Computed values

niobium gallium carbide MAX phase; r2SCAN+rVV10; DOS near EF (about ±0.2 eV) 0.418 states/eV per atom
Sr₂HfNbO₆ (P4/mmm, No. 123), at 3 GPa; r2SCAN+D3(BJ)-ATM; DOS near EF (about ±0.2 eV) 0.223 states/eV per atom
InN (P-6m2); DFT (PBEsol); DOS near EF (about ±0.2 eV) 0.171 states/eV per atom; mean carrier speed at the Fermi energy 4.083 10⁵ m/s; E − EWZ 535.9 meV per atom
Li3BIn (Pm-3m); WC (remark: doubtful); DOS near EF (about ±0.2 eV) 0.545 states/eV per atom
MgSn₃ (Cmmm, No. 65); revTPSS (remark: doubtful: the k-mesh, or the interpolation on it, may be too coarse); DOS near EF (about ±0.2 eV) 0.504 states/eV per atom; mean carrier speed at the Fermi energy 9.150 10⁵ m/s
Fe2CoMnNi4 (Pmmm); DFT (PBEsol); DOS near EF (about ±0.2 eV) 0.777 states/eV per atom; spin polarisation near the Fermi level -43.91 %; maximum local spin moment 3.097 μ_B
SrNbO3 (Imma); r2SCAN meta-GGA; DOS near EF (about ±0.2 eV) 0.261 states/eV per atom
hexagonal molybdenum monophosphide, +2.4% biaxial strain in the (0001) plane; DFT (PBE); DOS near EF (about ±0.2 eV) 0.479 states/eV per atom; mean carrier speed at the Fermi energy 5.290 10⁵ m/s; energy relative to the unstrained structure 18.37 meV per atom; average in-plane normal stress (+ tensile, − compressive) 8.188 GPa
VFeC (P3m1), +1.6% uniaxial strain along [0001], other dimensions held; r2SCAN meta-GGA; DOS near EF (about ±0.2 eV) 0.704 states/eV per atom; mean carrier speed at the Fermi energy 2.684 10⁵ m/s; spin polarisation near the Fermi level 25.80 %; maximum local spin moment 1.924 μ_B
gold (Im3̄m, No. 229); DFT (PBEsol); DOS near EF (about ±0.2 eV) 0.277 states/eV per atom; mean carrier speed at the Fermi energy 14.26 10⁵ m/s; C11 171.8 GPa; C12 174.1 GPa; C44 84.80 GPa
AgInAu₂Sn (P3m1, No. 156); revPBE+SOC; DOS near EF (about ±0.2 eV) 0.350 states/eV per atom
VHfS₂Se₂, isolated sheet, +1% biaxial strain in its plane; DFT (PBEsol); DOS near EF (about ±0.2 eV) 0.542 states/eV per atom; spin polarisation near the Fermi level 86.81 %; maximum local spin moment 1.114 μ_B
Nb₄W₃Mo (Pm, No. 6); DFT (PBEsol); DOS near EF (about ±0.2 eV) 0.630 states/eV per atom
RhNiAl₂ (P4/mmm, No. 123), -1.2% biaxial strain in the (001) plane; DFT (PBEsol); DOS near EF (about ±0.2 eV) 0.389 states/eV per atom; mean carrier speed at the Fermi energy 5.079 10⁵ m/s; energy relative to the unstrained structure 2.022 meV per atom; average in-plane normal stress (+ tensile, − compressive) -2.367 GPa
AlB3N2Sb2 (P3m1); MS2; DOS near EF (about ±0.2 eV) 0.215 states/eV per atom
Li₄CaCdSn₂ (R3̄m, No. 166); r2SCAN+D3(BJ); DOS near EF (about ±0.2 eV) 0.209 states/eV per atom
Ta5NbSb2 (P-4m2), -2% biaxial strain in the (001) plane; LAK; DOS near EF (about ±0.2 eV) 0.323 states/eV per atom; energy relative to the unstrained structure 21.27 meV per atom; average in-plane normal stress (+ tensile, − compressive) -9.217 GPa
TaMoS₃Se (P3m1, No. 156); r2SCAN+D3(BJ); DOS near EF (about ±0.2 eV) 0.412 states/eV per atom
metallic silver (Fm3̄m, No. 225); DFT (PBE); DOS near EF (about ±0.2 eV) 0.270 states/eV per atom; mean carrier speed at the Fermi energy 14.20 10⁵ m/s; shear modulus (VRH average) 26.45 GPa; VRH-averaged elastic modulus E 72.21 GPa; C11 104.0 GPa; C12 81.80 GPa [lab value: shear modulus 27 GPa (isotropic), Young's modulus 76 GPa (fcc, annealed), C11 124 GPa (single crystal, 300 K), C12 93 GPa (single crystal, 300 K)]
LiZrPt2 (Fm-3m), at 2 GPa; DFT (PBE); DOS near EF (about ±0.2 eV) 0.471 states/eV per atom; mean carrier speed at the Fermi energy 7.529 10⁵ m/s
awaruite (FeNi₃); r2SCAN meta-GGA; DOS near EF (about ±0.2 eV) 0.568 states/eV per atom; mean carrier speed at the Fermi energy 4.035 10⁵ m/s; spin polarisation near the Fermi level -56.09 %; shear modulus (VRH average) 107.3 GPa; VRH-averaged elastic modulus E 275.6 GPa; C11 302.8 GPa [lab value: C11 246 GPa (298 K)]
CsLaTi₂S₆ (P6̄m2, No. 187); DFT-LDA; DOS near EF (about ±0.2 eV) 0.289 states/eV per atom
ZrWS₄ (P6̄m2, No. 187); vdW-DF (remark: doubtful); DOS near EF (about ±0.2 eV) 0.142 states/eV per atom
Li₂NiFeO₄ (I4̄m2, No. 119); DFT (PBE) (remark: doubtful); DOS near EF (about ±0.2 eV) 0.522 states/eV per atom; spin polarisation near the Fermi level -35.73 %
NbMoSSe₃ (P3m1, No. 156), +1% biaxial strain in the (0001) plane, other dimensions held; rev-vdW-DF2; DOS near EF (about ±0.2 eV) 0.470 states/eV per atom; energy relative to the unstrained structure 2.460 meV per atom; average in-plane normal stress (+ tensile, − compressive) 2.059 GPa
Cs₂AuInBr₆ (Fm3̄m, No. 225), at 1.5 GPa; PW91; DOS near EF (about ±0.2 eV) 0.163 states/eV per atom
L12 Pt₃Al, on the lattice of Pt3In; DFT (PBE); DOS near EF (about ±0.2 eV) 0.761 states/eV per atom; mean carrier speed at the Fermi energy 3.580 10⁵ m/s
CaIrO3 (Cmcm); DFT (PBE); DOS near EF (about ±0.2 eV) 0.544 states/eV per atom; spin polarisation near the Fermi level -13.55 %; maximum local spin moment 0.395 μ_B
rutile-type iridium(IV) oxide, -2% biaxial strain in the (110) plane; DFT (PBEsol); DOS near EF (about ±0.2 eV) 0.464 states/eV per atom; energy relative to the unstrained structure 21.50 meV per atom; average in-plane normal stress (+ tensile, − compressive) -16.41 GPa
HfNbC₂ (R3̄m, No. 166); LAK; DOS near EF (about ±0.2 eV) 0.240 states/eV per atom
Fe₂Co₃Ni₃ (Pmmm, No. 47); r2SCAN meta-GGA; DOS near EF (about ±0.2 eV) 0.705 states/eV per atom; spin polarisation near the Fermi level -62.67 %; maximum local spin moment 3.037 μ_B
PdPtGaAl (P4mm, No. 99); LAK; DOS near EF (about ±0.2 eV) 0.335 states/eV per atom; mean carrier speed at the Fermi energy 9.282 10⁵ m/s